First-principles data

At the r2SCAN level, CuMn2Cr2O8 [C2/m, No. 12] shows a volume per atom of 9.9 Å³ per atom.
According to r2SCAN, Ca6PtI10 [P-3m1, No. 164] has a volume per atom of 40.1 Å³ per atom.
At the PBEsol level, LuRuCdH6 [F-43m, No. 216] shows a volume per atom of 8.7 Å³ per atom.
At the PBE level, K3CuGe4 [P-4m2, No. 115] shows a volume per atom of 30.9 Å³ per atom.
According to r2SCANh, AgScS2 [R-3m, No. 166] has a volume per atom of 19.5 Å³ per atom.
According to r2SCAN+rVV10, Na4LiI5 [Immm, No. 71] has a volume per atom of 31.5 Å³ per atom.
At the r2SCAN level, CaEuAs [R3m, No. 160] shows a volume per atom of 36.0 Å³ per atom.
According to PBE, Rb2Mn5Te6 [Cm] has a volume per atom of 34.1 Å³ per atom.
At the r2SCAN level, ZnAl2Te4 [C2221, No. 20] shows a volume per atom of 32.2 Å³ per atom.
At the r2SCAN+U level, KCrVF6 [P63mc] shows a volume per atom of 15.4 Å³ per atom.
At the PBE level, SbBO3 [I41, No. 80] shows a volume per atom of 39.9 Å³ per atom.
At the r2SCAN level, CeIrIn5 [P4/mmm, No. 123] shows a volume per atom of 23.7 Å³ per atom.
At the r2SCAN+rVV10 level, Li3(TeO3)(OH) [P-3m1] shows a volume per atom of 14.2 Å³ per atom. Measurements on Li3(TeO3)(OH) (P21/m) find a volume of 11.85 Å³/atom (293 K, diffraction).
According to r2SCAN+rVV10, EuOCl [P4/nmm, No. 129] has a volume per atom of 26.2 Å³ per atom.
At the r2SCAN level, MnMoF6 [R-3, No. 148] shows a volume per atom of 14.0 Å³ per atom.
According to r2SCAN+rVV10, CuFeO(AsO4) [C2/c, No. 15] has a volume per atom of 11.3 Å³ per atom.